Electronic dielectric constant: theory against experiment

BN (P63/mmc). Calculations give 3.64 with r2SCAN+rVV10 and r2SCAN, 3.54 with r2SCAN+rVV10 shifted to the HSE06 gap, 3.54 with DFT-HSE06 and 3.61 with DFT-r2SCAN. Experiment gives 4.95 (hexagonal, in the basal plane, 298 K, pyrolytic, infrared reflectance), 2.95 (hexagonal layered, along c, FTIR reflectance with transfer-matrix fit) and 2.86 (hexagonal (hBN), along c, optical measurements).

Y3Fe5O12 (Ia-3d). Calculations give 10.9 with DFT-PBEsol, 4.56 with PBE0, 4.59 with DFT-HSE06, 4.62 with HSE06, on the HSE06+D3 structure and 9.36 with DFT-PBE. In the lab it is 5 (garnet, approximate value).

YAlO3 (Pnma). Calculations give 4.157 with DFT-PBEsol, 4.13 with DFT (LDA), 3.7 with DFT-HSE06, 4.113 with DFT-PBE and 3.84 with DFT-r2SCAN. In the lab it is 3.7 (orthorhombic distorted perovskite (Pbnm), single crystal, along c, 300 K, spectroscopic ellipsometry).

rock-salt SrSe (Fm-3m). Calculations give 4.69 with DFT-r2SCAN, 4.61 with PBE0, 5.183 with DFT-PBE, 5 with r2SCAN+rVV10 with independent particles and r2SCAN+rVV10's gap, on the r2SCAN+rVV10 structure and 4.72 with r2SCAN, on the r2SCAN+rVV10 structure. Measurements give 4.33 (rock salt (B1)) and 4.8 (rock-salt).

InBr (Cmcm). Calculations give 7.4 with r2SCAN+rVV10 with independent particles and HSE06's gap, 8.89 with DFT-PBEsol, 6.06 with DFT-HSE06, 7.22 with DFT-r2SCAN and 9.94 with DFT (LDA). Experiment gives 6.5.

β-AgI (P63mc). Calculations give 4.38 with DFT-HSE06, 4.59 with DFT-r2SCAN, 5.049 with DFT-PBE, 4.67 with r2SCAN and r2SCAN+rVV10 and 4.59 with r2SCAN+rVV10 with independent particles and HSE06's gap. Measurements give 4.2 (β (wurtzite)).

marshite (CuI). Calculations give 5.75 with DFT-r2SCAN, 4.88 with PBE0, 6.7 with DFT-PBEsol, 5.74 with r2SCAN, on the r2SCAN+D4 structure and 6.8 with DFT (LDA). In the lab it is 4.84 and 5.5 (optical dielectric constant).

cubic KTaO3. Calculations give 4.53 with DFT-HSE06, 5.481 with DFT-PBE, 5.471 with DFT (LDA), 4.48 with PBE0 and 5.53 with DFT-PBEsol. Experiment gives 4.592 and 4.3 (single crystal, infrared reflectivity).

orthoenstatite MgSiO3. Calculations give 2.73 with DFT-r2SCAN, 2.64 with r2SCAN shifted to the HSE06 gap, 2.69 with DFT-HSE06, 2.907 with SOGGA and 2.922 with DFT-PBEsol. Experiment gives 2.69 (along b, 60 K, polarised infrared reflectance), 2.76 (along a, 60 K, polarised infrared reflectance) and 2.66 (along c, 60 K, polarised infrared reflectance).

alpha-SnSe. Calculations give 12.7 with PBE0, 24.5 with DFT-PBEsol, 17.4 with DFT-PBE, 13.4 with DFT-HSE06 and 15.1 with r2SCAN, on the r2SCAN+rVV10 structure. Experiment gives 16 (single crystal, along c, 295 K, far-infrared reflectance).

GeV4S8 (F-43m). Calculations give 11.5 with r2SCAN shifted to the HSE06 gap and 12.3 with r2SCAN+U and PBEsol+U. Experiment gives 12.6 (cubic lacunar spinel, single crystal, 100 K, infrared reflectivity).

RbFeMo2O8 (P-3m1). Calculations give 3.6 with r2SCAN+U shifted to the HSE06 gap. Measurements give 4.01 (single crystal, in the basal plane, FTIR reflectivity).